First-principles data

* GeSi2O6 (P21): r²SCAN magnetization M 0.00 μ_B/atom
* MgHfN2 (R-3m): a calculation of effective masses (r²SCAN on HSE06's structure, without spin-orbit coupling) smallest principal effective mass of holes 0.70 m_0, effective hole mass mh* along the direction of largest mass 1.11 m_0, energy separation between the highest and second-highest valence bands at the VBM k-point 0.00 eV, minimum CB to CB+1 separation ΔE_min around the CBM 4.65 eV, minimum energy spacing between the highest and second-highest valence bands near the band edge 0.00 eV
* bismuth chromite (BiCrO3) (R3c): r²SCAN max. atomic moment 2.36 μB, magnetization 0.00 T, E(lowest non-FM order) − E(FM) -24 meV per magnetic atom; vs measured: BiCrO3 (C2/c): saturation moment per atom = 0.01 μB (in a saturating field, approximate weak net moment of antiferromagnet, below 120 K); BiCrO3 (C2/c): ordered moment = 2.55 μB (for Cr, by neutron diffraction)
* LiRu (Pm-3m): r²SCAN ΔHf 0.57 eV atom⁻¹
* potarite (PdHg) (P4/mmm): anisotropic Eliashberg theory in r²SCAN Tc (anisotropic Eliashberg, r2SCAN) 0.0 K
* Ti2TaIn (P4/mmm): anisotropic Eliashberg theory in PBEsol superconducting critical temperature Tc (anisotropic Migdal–Eliashberg) 1.7 K
* CaPd (Cmcm): r²SCAN magnetization M 0.00 μ_B/atom
* potassium arsenite (KAsO2) (Pbcm): r²SCAN+rVV10 mean atomic volume 17.3 Å3/atom; vs measured: volume = 18.03 Å³/atom (diffraction)
* AgMoO2(AsO4) (P212121): r²SCAN calculated Kane energy at the minimum direct band gap 0.02 eV
* Li2V8Au3H7 (I4mm): PBEsol calculated density 8.79 g/cm³, density of states at the Fermi level 0.54 per eV per atom
* Cs2SiI6 (Fm-3m): r²SCAN+rVV10 calculated Eg 0.29 eV
* PdPtPo2 (P-3m1): r²SCAN+rVV10 mean atomic volume 23.3 Å3/atom